TiSi2O6 in C222, at 3 GPa / PET-OMAD-S (machine-learned potential) / volume 15.3 Å³ per atom
cubic perovskite BaFeO₃ / PBEsol / volume 11.8 Å³ per atom [expt.: BaFeO3 (R3m): volume 13.08 Å³/atom (293 K, diffraction)]
CaPbZrNbO₆ in P4mm, at 5 GPa / PBEsol / volume 13.2 Å³ per atom
TaAl2 in P6222 / PBEsol / volume 16.5 Å³ per atom